Crystal	Symmetry	System	Method	Remark	Result	measured
tin zinc oxide Sn<sub>3</sub>ZnO<sub>4</sub>	R3m	at 2 gigapascals	rev-vdW-DF2	-	volume 16.4 Å³/atom	-
PtPd<sub>3</sub> intermetallic	R-3m	-	EAM (force field)	-	volume 14.7 Å³/atom	-
Ni<sub>3</sub>Fe intermetallic	Pmmn	(001) plane strained biaxially by +3%	PBE	-	lattice constant a 4.180 Å; lattice constant b 5.177 Å; lattice constant c 4.251 Å; density 8.373 g/cm³; mean distance to the nearest neighbour 2.481 Å; shortest distance from Ni to its first shell of neighbours 2.481 Å	-
copper cadmium phosphide Cu<sub>2</sub>Cd<sub>3</sub>P<sub>10</sub>	R3m	ε_[1-100] = -0.5%, uniaxial	PBEsol	-	lattice constant a 7.361 Å; lattice constant c 17.98 Å; density 4.555 g/cm³; mean distance to the nearest neighbour 2.272 Å; shortest distance from P to its first shell of neighbours 2.183 Å; longest distance from P to its first shell of neighbours 2.298 Å	-
Co2NiIn	I4/mmm	-	PET-OMat-S (machine-learned potential)	without LO-TO splitting	top optical phonon 248 cm-1	-
TiSi<sub>2</sub>C<sub>3</sub>	P3m1	-	PET-OMat-S (machine-learned potential)	-	energy of formation -0.14 eV/atom	-
HgTe	P3221	-	LDA	-	hole mass (harmonic mean over directions) 0.777 m_e	HgTe (F-43m): hole mass = 0.5 m_e
alpha-cristobalite SiO2	P43212	+2.25% shear strain between [001] and [100]	Vashishta (force field)	-	energy relative to the unstrained cell 0.667 meV/atom; shear stress 0.698 GPa	-
indium aluminum sulfide InAlS<sub>3</sub>	P6<sub>3</sub>/mmc	-	SevenNet-l3i5 (machine-learned potential)	-	bulk modulus 80 GPa	-
ZrSSe	P-3m1	-	PBE+D3(BJ)	-	lattice constant a 3.682 Å; lattice constant c 11.77 Å; density 4.860 g/cm³; mean distance to the nearest neighbour 2.621 Å	-
gallium aluminum nitride Ga<sub>5</sub>AlN<sub>6</sub>	R3	ε_[0001] = +1%, uniaxial	PBEsol	-	mean electron mass 0.19 m_e	-
lithium lanthanum magnesium arsenide LiLaMgAs<sub>2</sub>	Pmmm	at 5 gigapascals	SevenNet-0 (machine-learned potential)	-	volume 20.5 Å³/atom	-
tantalum niobium nitride Ta<sub>2</sub>NbN<sub>3</sub>	Cm	(001) plane strained biaxially by -1%	PBE	-	density of states within about 0.2 eV of the Fermi level 0.048 states/eV per atom; energy relative to the unstrained cell 4.965 meV/atom; mean in-plane stress, positive in tension -7.358 GPa	-
cesium rubidium manganese fluoride CsRbMn<sub>2</sub>F<sub>8</sub>	P4/nmm	-	PBE+U	-	lattice constant a 7.986 Å; lattice constant c 6.266 Å	-
GdYPt2Sn2	R3m	on the lattice of GdYPt2Bi2	LAK	-	largest spin moment on one atom 6.908 μB	-
zirconium silicide ZrSi	Cmcm	-	PBE	-	volume 20.7 Å³/atom	volume = 17.49 Å³/atom (diffraction)
CuTaCo2	P4/mmm	on the lattice of TiTaCo2	revPBE	-	density of states within about 0.2 eV of the Fermi level 1.170 states/eV per atom; mean Fermi velocity 2.618 10⁵ m/s; largest spin moment on one atom 0.000 μB	-
CdZn<sub>3</sub>S<sub>2</sub>Se<sub>2</sub>	P3m1	at 8 gigapascals	PBE	-	calculated smallest direct gap 0.944 eV	-
AlB2-type HfB<sub>2</sub>	-	-	PBE	-	bulk modulus 249 GPa	bulk modulus = 222 GPa
NiFe	R-3m	-	PBEsol	-	energy of formation 0.01 eV/atom	-
Au2GaAl3	Pmmm	-	PBE	-	longest distance from Al to its first shell of neighbours 2.817 Å	-
triclinic perovskite BiNiO<sub>3</sub>	-	-	r2SCAN	-	net moment 0.00 μB/atom	-
calcium zinc oxide CaZn<sub>3</sub>O<sub>4</sub>	Amm2	-	MACE-MPA-0 (machine-learned potential)	-	energy of formation -1.86 eV/atom	-
AgCuPtSn intermetallic	F-43m	-	MACE-MPA-0 (machine-learned potential)	-	volume 16.9 Å³/atom	-